HSE06 hybrid DFT run on CsKPdBr4 (Pmmm) finished: calculated band gap Eg = 2.57 eV
GFN1-xTB (tight binding) run on Ge3Si (C2/m), +2% uniaxial strain along [001] (remark: without LO-TO splitting) finished: highest optical phonon frequency at Γ = 413 cm⁻¹
SevenNet-l3i5 (machine-learned potential) run on MgSiAs2 (Pna21, No. 33) finished: cell volume per atom = 24.2 Å3/atom
DFT (PBEsol) run on Ga2Al3YN6 (P3m1, No. 156) finished: mh* (harmonic average over directions) = 0.549 m0
MACE-MPA-0 (machine-learned potential) run on TaPb2ScO6 (Amm2, No. 38) finished: min. optical phonon freq. at Γ (imag. as negative) = 38.97 cm⁻¹
WC run on L12 NiFe3, at the lattice parameters of Fe3Ga finished: density of states within about 0.2 eV of the Fermi energy = 1.264 states/eV per atom, Fermi velocity averaged over the Fermi surface = 2.743 10⁵ m/s, spin polarisation in the vicinity of the Fermi level = -54.76 %, largest atomic spin magnetic moment = 2.565 Bohr magnetons
HSE06@PBE run on CdZnTe2 (P3m1, No. 156), uniaxial [11-20] strain of -2.25% finished: calculated band gap Eg = 1.25 eV
SevenNet-0 (machine-learned potential) run on BiNaTe2 (R-3m, No. 166) finished: elastic constant C44 = 13.86 GPa, Voigt-Reuss-Hill Poisson ratio ν_VRH = 0.289, polycrystalline longitudinal elastic wave velocity vl = 2.703 km s⁻¹, vt (polycrystal) = 1.473 km s⁻¹, Debye temperature (elastic) = 151.8 K
DFT (PBE) run on MoWN2 (P-3m1) finished: a-axis length = 2.859 angstrom, c lattice constant = 5.745 angstrom, volumetric mass density = 12.57 g cm⁻³, ⟨dNN⟩ = 2.185 angstrom, minimum first-shell coordination distance d_min of W = 2.182 angstrom, distance from tungsten to the furthest atom in its first coordination sphere = 2.182 angstrom
r2SCAN meta-GGA run on W2Si3C5 (I-4m2), -3% biaxial strain in the (001) plane finished: direction-averaged in-plane stress σip (positive for tension) = -12.10 GPa
PET-OMat-S (machine-learned potential) run on InGaPAs (R3m), -0.75% uniaxial strain along [0001] finished: cell volume per atom = 25.1 Å3/atom
DFT (PBE) run on ZrHfSe2Te2, ultrathin sheet finished: density of states within about 0.2 eV of the Fermi energy = 0.159 states/eV per atom
MACE-MPA-0 (machine-learned potential) run on TiHf2C2N (I4mm), -3% uniaxial strain along [110] finished: elastic strain energy = 18.27 meV per atom, σ_uniaxial (tensile > 0) = -17.54 GPa
DFT (PBEsol) run on NbReS2Te2, ultrathin sheet (remark: doubtful) finished: electron affinity (EA) = 3.61 eV
RPBE run on beta-brass (ZnCu) (Pm-3m, No. 221) finished: density of states within about 0.2 eV of the Fermi energy = 0.259 states/eV per atom, Fermi velocity averaged over the Fermi surface = 13.34 10⁵ m/s, G_VRH = 30.51 GPa, Young's modulus (Voigt–Reuss–Hill average) = 83.15 GPa, elastic constant C11 = 108.5 GPa, elastic constant C12 = 97.10 GPa [experiment: shear modulus 36.9 GPa (298 K, Hill average of single-crystal elastic constants, ultrasonic), C11 140 GPa (0 K, ultrasonic pulse-echo down to 4.2 K), C12 109.7 GPa (experiment); ZnCu (bcc): Young's modulus 98.067 GPa (polycrystal)]
DFT (PBEsol) run on NbCrO4 (Imm2, No. 44) finished: mh* (harmonic average over directions) = 1.773 m0, largest atomic spin magnetic moment = 2.617 Bohr magnetons